Computed values

[PBE+D3(BJ)] ordered GaTe0.25Se0.5S0.25 [P3m1]: a-axis length = 3.813 Å, lattice parameter c = 15.84 Å, crystallographic density Dx = 4.967 g/cm³, average nearest-neighbor distance = 2.467 Å
[hybrid DFT (HSE06)] GdYbAl2O6 [P-3m1] (remark: 4f levels left out): theoretical bandgap energy = 5.20 eV
[DFT-PBE] Al7N2P3As2 [Imm2]: average volume per atom = 18.0 A^3/atom
[PBE+U] EuCo10Si2 [P4/nmm]: E_f = -0.15 eV per atom
[CHGNet 0.3.0 (machine-learned potential)] Cu2O [Pn-3m], +2.4% biaxial strain in the (001) plane (remark: without LO-TO splitting): top zone-centre optical mode = 536 cm^-1; vs measured: unstrained Cu2O (cuprite, Pn-3m): highest zone-centre phonon 605 cm⁻¹ (single crystal, infrared reflectance with Kramers-Kronig transformation)
[DFT-PBEsol] scandium arsenide (ScAs) [Fm-3m], at the lattice parameters of ScS: theoretical bandgap energy = 0.00 eV; vs measured: unstrained ScAs (Fm-3m): band gap 0 eV (metallic, no gap)
[vdW-DF-C09] WHfSe4, two-dimensional structure: work function = 5.78 eV
[DFT (r2SCAN)] Ag2ScAlO4 [P-3m1]: average volume per atom = 12.4 A^3/atom
[DFT-PBEsol] AgCuAu2Sn2 [Cmcm], (001) biaxial strain, ε = +1.2% (remark: doubtful): E_strained − E_unstrained = 2.886 meV/atom
[MACE-MPA-0 (machine-learned potential)] ordered Sc0.25Ga0.25Al0.5N [Pm]: E_f = -1.23 eV per atom
[rev-vdW-DF2] Al2B2N3P [Pmm2]: lowest optical phonon frequency at Γ (imaginary shown as negative) = -209.6 cm^-1
[DFT (r2SCAN)] MnRuCo2Pb2 [P-3m1], uniaxial [1-100] strain of +0.75%: N(E) within ~0.2 eV of EF = 0.467 states/eV per atom, near-EF spin polarization = 11.02 %, maximum site-projected spin moment = 3.761 μ_B
[MACE-MPA-0+D3(BJ) (machine-learned potential)] ordered PbHf0.5Ti0.5O3 [P4mm]: E_f = -2.65 eV per atom
[PBEsol+D3(BJ)-ATM] ordered AlP0.5As0.5 [P3m1], sheared by +2.4% between the [0001] and [1-100] axes (remark: doubtful): CBM effective mass = 0.35 m₀
[DFT-PBEsol] La2NP [R-3m], -3% biaxial strain in the (0001) plane: average vF = 3.548 10⁵ m/s
[rev-vdW-DF2] rock-salt gallium(III) nitride [Fm-3m]: polycrystalline longitudinal elastic wave velocity vl = 7.494 km s⁻¹, shear sound speed (polycrystalline) = 4.498 km s⁻¹, Debye temperature from elastic constants = 692.8 K; vs measured: GaN (P63mc): longitudinal speed of sound 7.8 km/s (from the single-crystal elastic constants), transverse speed of sound 4.444 km/s (single crystal, average of measured single-crystal elastic constants), Debye temperature 600 K (298 K)
[DFT (r2SCAN)] barium iron tantalate (Ba2FeTaO6) [P4/mmm] (remark: not the ground state): average volume per atom = 13.5 A^3/atom
[GFN1-xTB (tight binding)] WZ indium(III) arsenide, +2.4% biaxial (11-20) strain at constant perpendicular cell length (remark: without LO-TO splitting): top zone-centre optical mode = 214 cm^-1; vs measured: InAs (P63mc): highest zone-centre phonon 217.2 cm⁻¹ (nanostructure, 78 K, Raman scattering)
[DFT-PBE] Zr9Fe7Ga14 [Fm-3m]: a-axis length = 12.65 Å
[rSCAN] Au3Ni [Pm-3m], on the lattice of Pt3Ni: average vF = 6.361 10⁵ m/s, maximum site-projected spin moment = 0.071 μ_B
[r2SCAN+SOC] TaNbP2 [Pmma]: E_f = -0.63 eV per atom
[GW (G₀W₀@PBE)] rutile titania: theoretical bandgap energy = 3.10 eV; vs measured: band gap 3.0 eV (rutile, direct)
[r2SCAN+D3(BJ)] MoNbS4 [P-6m2]: C33 = 57.99 GPa, C44 = 11.66 GPa, Poisson's ratio νH in the Hill approximation = 0.258
[PBE0@PBE] spinel zinc indate [Fd-3m], uniaxial [110] strain of +2%: theoretical bandgap energy = 3.53 eV
[DFT-PBEsol] ordered LiTa0.5Nb0.5O3 [R3] (remark: doubtful): CBM effective mass = 1.21 m₀
[MACE-MPA-0 (machine-learned potential)] In2Hf2O7 [C2/m]: average volume per atom = 15.6 A^3/atom
[DFT-PBE] Ba2ZrTiO6 [P4/mmm], +0.75% biaxial strain in the (001) plane: theoretical bandgap energy = 2.20 eV; vs measured: unstrained Ba2ZrTiO6 (alloy, Pm-3m): band gap 3.3 eV (diffuse reflectance)
[MACE-MPA-0 (machine-learned potential)] ordered ScTa0.5Nb0.5O4 [Immm]: bulk modulus B0 = 180 GPa
[LDA (VWN)] LuNbSe4 [P-6m2]: N(E) within ~0.2 eV of EF = 1.068 states/eV per atom
[DFT-PBE] ordered Hf0.5Ti0.5Si [P21/m], uniaxial [100] strain of -1.6%: N(E) within ~0.2 eV of EF = 0.274 states/eV per atom, E_strained − E_unstrained = 3.617 meV/atom, axial stress under uniaxial loading (tensile positive) = -4.467 GPa
[DFT-PBEsol] ordered ZnGe0.5Si0.5N2 [Pc], uniaxial [001] strain of -1.2%: a-axis length = 5.117 Å, b-axis length = 6.358 Å, lattice parameter c = 5.274 Å, crystallographic density Dx = 5.564 g/cm³, average nearest-neighbor distance = 1.842 Å, min. Si–1NN distance = 1.751 Å
[DFT-PBE] Cr3Fe3Sn2 [P-6m2]: average volume per atom = 14.2 A^3/atom